{"formula": "La2PtAuZn4", "sg": "Amm2", "xc": "DFT (PBEsol)", "intrinsic resistivity at 300 K [μΩ-cm]": 43}
{"formula": "SiS₂", "sg": "P3₂21", "case": "at 4.5 GPa", "xc": "PET-OMAD-S (machine-learned potential)", "remark": "without LO-TO splitting", "highest-frequency Γ mode without LO–TO splitting [cm⁻¹]": 558, "experimental value": "SiS2 (bulk chain structure of edge-sharing tetrahedra, Ibam) at ambient pressure: highest zone-centre phonon 630 cm⁻¹ (Raman)"}
{"formula": "LaNiO4", "sg": "P-1", "xc": "DFT (PBEsol)", "formation energy [eV/atom]": -1.7}
{"formula": "MoPd", "sg": "Pmma", "xc": "r2SCAN meta-GGA", "electronic DOS in a window of about ±0.2 eV centered on the Fermi energy [states/eV per atom]": 0.759, "mean Fermi velocity ⟨vF⟩ [10⁵ m/s]": 3.860, "GH [GPa]": 101.5, "VRH-averaged elastic modulus E [GPa]": 267.9, "Poisson's ratio (Hill)": 0.320, "aggregate compressional wave velocity VP [km s⁻¹]": 5.854}